Calculated properties

At the GGA-PBE level, tetragonal Sr2Cs5Sb3 in I4/mmm, No. 139 shows a calculated band gap of 0.28 eV.
According to GGA-PBE, Sn4As3P in Pm-3m has a lattice constant a of 5.757 Å.
According to GGA-PBE, an aluminum-on-germanium substitution (site 5 of 9) in trigonal Ge3Si in P3m1, No. 156 (1 in 27) (remark: doubtful: it includes the strain energy of another functional's geometry) has a substitution energy of 0.31 eV.
At the GFN1-xTB (tight binding) level, triclinic Ge11Si in P1, No. 1 shows a calculated gap between filled and empty levels of 0.028 eV.
At the HSE06@PBE level, a (11-20)-oriented trigonal MgBeO2 surface in P3m1, No. 156 (9.1 Å film) shows an electron affinity of 1.64 eV.
At the SCAN level, an atomically thin sheet of Pb4S3O shows an electron affinity of 2.96 eV.
At the r2SCAN meta-GGA level, a (11-20) slab of Zn3CdS4 (about 8 Å thick (on the ordered crystal's own axes), with Se for the outermost S) shows a calculated smallest direct gap of 2.736 eV.
According to HSEsol, a (11-20)-oriented rhombohedral aluminium monoxycarbide surface in R3m, No. 160 (9.7 Å film) has a calculated smallest direct gap of 0.903 eV.
According to rev-vdW-DF2, an antimony-on-silicon substitution in trigonal Sn2Ge5Si in P3m1, No. 156 (1 in 4) (remark: doubtful: it includes the strain energy of another functional's geometry) has a substitution energy of 0.24 eV.
At the MACE-MPA-0 (machine-learned potential) level, monoclinic Pt3Se4Te2 in C2/m, No. 12 shows a lowest optical phonon at the zone centre (negative if imaginary) of 75.14 cm⁻¹.
At the MACE-MPA-0 (machine-learned potential) level, tetragonal Ga3InTe4 in I-42m, No. 121 shows a highest zone-centre vibration of the computed cell of 197.5 cm⁻¹.
At the rev-vdW-DF2 level, a neutral sulfur antisite on the molybdenum site (site 4 of 4) in trigonal Mo4SSeTe6 in P3m1, No. 156 (36-atom cell) shows a calculated gap between filled and empty levels of 0.000 eV.
At the MACE-MPA-0 (machine-learned potential) level, the (100) surface of Si5C in Imm2 (7.1 Å film) shows a surface energy of 1.13 J/m².
According to r2SCAN meta-GGA, the (11-20) surface of Cs2O in R-3m (10.7 Å film) (remark: doubtful: it includes the strain energy of another functional's geometry) has a surface energy of 0.21 J/m².
According to GGA-PBEsol, a (100)-oriented monoclinic CuCo surface in C2/m, No. 12 (8.1 Å film) has a density of states within about 0.2 eV of the Fermi level of 0.964 states/eV per atom, a spin polarisation near the Fermi level of -61.59 % and a largest spin moment on one atom of 1.635 μB.
At the r2SCAN+rVV10 level, the neutral platinum vacancy in L12 Pt3Mn (32-atom cell) (remark: doubtful) shows a net spin moment of the cell of 35.95 μB.
According to PET-OMat-S+D3(BJ) (machine-learned potential), a (11-20)-oriented rhombohedral SrBaO2 surface in R-3m, No. 166 (5.7 Å film) has a surface energy of 1.28 J/m².
According to LDA (VWN), an atomically thin sheet of 3R-niobium(IV) sulfide (4 layers) has a density of states within about 0.2 eV of the Fermi level of 0.929 states/eV per atom.
At the PBE+D3(BJ) level, a sheet of TaNbS4 in P2/m (1 layer) shows a density of states within about 0.2 eV of the Fermi level of 0.490 states/eV per atom.
At the PET-OMAD-S (machine-learned potential) level, trigonal Ga3In2AlSb6 in P31m, No. 157 shows an energy of formation of -0.09 eV per atom.
At the GGA-PBE level, a (110)-oriented cubic CdAuSb surface in F-43m, No. 216 (7.1 Å film) shows a mean distance to the nearest neighbour of 2.804 Å, a distance between the film's outermost nuclei of 5.137 Å and a shortest distance between two atoms of 2.734 Å.
According to HSE06@PBE, an atomically thin sheet of hexagonal gallium monoselenide in P-6m2, No. 187 (3 layers) has an electron affinity of 3.70 eV. Measurements on GaSe (phase not stated) find an electron affinity of 3.35 eV.
According to GGA-PBEsol, beta-zirconium monosilicide has a lattice constant a of 3.728 Å, a lattice constant b of 9.877 Å, a lattice constant c of 3.741 Å, a density of 5.753 g/cm³, a mean distance to the nearest neighbour of 2.576 Å and a shortest distance between two atoms of 2.430 Å. When it is measured, a = 3.752, b = 9.9, c = 3.749 Å (powder, Debye-Scherrer X-ray diffraction, on the paper's own axes). When ZrSi (phase not stated) is measured, the density is 5.56 g/cm³ (X-ray).
According to PBE+D3(BJ), Bi3AsSb4Se6Te6 in Pm has an energy of mixing from Bi2Sb2Se3Te3 and As2Sb2Se3Te3 in the Cm structure of 10.05 meV/atom.